Calculated properties

Calculations on a (100) slab of LiInO<sub>2</sub> (lithium indium oxide) (I4<sub>1</sub>/amd, No. 141) (6.5 Å film) with PBE+rVV10L yield an ionization potential of 5.46 eV. With GGA-PBE, we obtain for the (110) surface of LaSO (Cmce) (5.4 Å film) (remark: doubtful: it includes the strain energy of another functional's geometry) a surface formation energy of 0.89 J/m^2. With LDA (VWN), we obtain for TiTaC2 (P2/m) a mean density of states in a window of roughly ±0.4 eV centred on E<sub>F</sub> of 0.296 states/eV per atom. With GGA-PBEsol, we obtain for C54 titanium digermanide an atomic volume of 15.5 Å^3/atom. Measurements on it find a volume of 15.97 Å³/atom (diffraction). Calculations on the (11-20) surface of Y2CSe (R-3m) (7.4 Å film) with GGA-PBEsol yield a surface formation energy of 1.44 J/m^2. Calculations on the WVGe<sub>2</sub>Si<sub>2</sub> (010) surface (Cmmm, No. 65) (16.1 Å film) with GGA-PBE yield a mean density of states in a window of roughly ±0.2 eV centred on E<sub>F</sub> of 0.494 states/eV per atom. Calculations on neutral antisite As on the Al sublattice (As<sub>Al</sub>) (site 2 of 4) in Al<sub>4</sub>GaAs<sub>3</sub>Sb<sub>2</sub> (Cm, No. 8) (30-atom cell, from the pure elements) with GGA-PBE (remark: doubtful) yield a formation energy E<sub>f</sub> of 1.75 eV. With HSE06@PBE, we obtain for a (11-20) slab of gallium aluminum oxide (GaAlO<sub>3</sub>) (R-3, No. 148) (9.9 Å film) a computed energy band gap of 3.88 eV. Experimentally, GaAlO3 (alloy, R-3c) has a band gap of 6.45 eV (film, XPS energy-loss onset). Calculations on a (001) film of NiSi (about 11 Å thick, with Ge for the outermost Si) with GGA-PBE yield a workfunction of 4.47 eV. With HSE, we obtain for a Fe atom occupying a Ti lattice site (Fe<sub>Ti</sub>) in rhombohedral barium titanate (1 in 7) a computed E<sub>LUMO</sub> − E<sub>HOMO</sub> of 2.714 eV and a maximum local spin moment of 2.019 Bohr magnetons. Calculations on an As atom occupying a Se lattice site (As<sub>Se</sub>) (site 3 of 3) in GaIn<sub>3</sub>TeSe<sub>3</sub> (P3m1, No. 156) (8.33% As) with PBE+D3(BJ) yield a cell length a of 4.079 Å, a cell length c of 16.28 Å, an average bond length at the dopant site (3 nearest neighbors) of 2.605 Å and an atomic volume change ΔΩ/Ω<sub>0</sub> of -0.434 %. Calculations on the hexagonal lithium zinc antimonide (10-10) surface (11.6 Å film) with SCAN (remark: doubtful: it includes the strain energy of another functional's geometry) yield a surface formation energy of 0.86 J/m^2.